At the RPBE level, FeLaNi₄ (No. 187) shows a density of states within about 0.2 eV of the Fermi energy of 0.968 states/eV per atom, a spin polarization near E_F of -59.55 % and a maximum atom-resolved spin moment of 2.595 μB. Experimentally, FeLaNi4 (alloy, P6/mmm) has an ordered moment of 2.11 μB (for Fe, 20 K, neutron powder diffraction). At the MACE-MPA-0 (machine-learned potential) level, rock-salt yttrium bismuthide (No. 225) shows a G_VRH of 30.46 GPa, a VRH-averaged elastic modulus E of 76.37 GPa, a C11 of 120.9 GPa, a C12 of 17.02 GPa and a C44 of 20.98 GPa. According to MACE-MPA-0 (machine-learned potential), CoFeNi₂ (No. 25) (uniaxial strain ∥ [001]: +0.5%) has a volume per atom of 11.2 A^3/atom. According to PBEsol, anhydrite (calcium sulfate) (-4.5% (010) biaxial strain) has a longest S–neighbour distance in the first coordination sphere of 1.478 Å and a lattice strain Δd/d_0 of the (010) planes of 2.720 %.